First-principles data

## C6H22Br4N2Sn (P-1), on the lattice of C6H22Cl4N2Sn
rVV10 results
calculated min. direct gap: 3.700 eV

## Mg1 Pb3 Sn1 Te5 (R3m)
vdW-DF2 results
calculated min. direct gap: 0.698 eV

## C5H9NO6S (P-1), under uniaxial strain of -1.5% in the [001] direction
rVV10 results
calculated min. direct gap: 3.045 eV

## alpha-cristobalite SiO2 (P41212)
HSE06 results
calculated min. direct gap: 7.418 eV
directionally averaged hole effective mass (harmonic mean): 1.663 m_0
measured: SiO2 (P42/mnm): optical gap = 8.75 eV (single crystal, 290 K, optical absorption threshold)

## half-Heusler NbIrGe (F-43m)
HSE06 results
calculated min. direct gap: 1.956 eV
Voigt–Reuss–Hill shear modulus: 91.36 GPa
isotropic Young's modulus in the Voigt–Reuss–Hill (VRH) scheme: 240.1 GPa
C11: 307.9 GPa
C12: 168.5 GPa
C44: 109.5 GPa

## Al2 La1 O6 Y1 (R32)
SCAN results
calculated min. direct gap: 5.133 eV

## C4H3BrN2 (P2_1/c), under 1 GPa pressure
optB86b-vdW results
calculated min. direct gap: 3.134 eV

## Br4 Cl2 Lu1 Y1 (C2), +1.5% biaxial strain in (001), no Poisson relaxation
r²SCANh results
calculated min. direct gap: 5.467 eV

## scheelite-type BaMoO4 (I41/a), -3% uniaxial strain along [100]
PBEsol results
calculated min. direct gap: 3.993 eV
measured: unstrained BaMoO4 (scheelite, I41/a): optical gap = 4.5 eV (powder, ball-milled 5 h at 500 rpm, crystallite size 24 nm, UV-Vis absorption)

## C10H12N2O4 (P-1)
r²SCAN+D4 results
calculated min. direct gap: 4.438 eV

## Mg1 Pb4 S1 Se4 (I4/m)
vdW-DF-C09 results
calculated min. direct gap: 1.108 eV

## BaPbMo2O8 (I-4)
rMGGAC results
calculated min. direct gap: 3.981 eV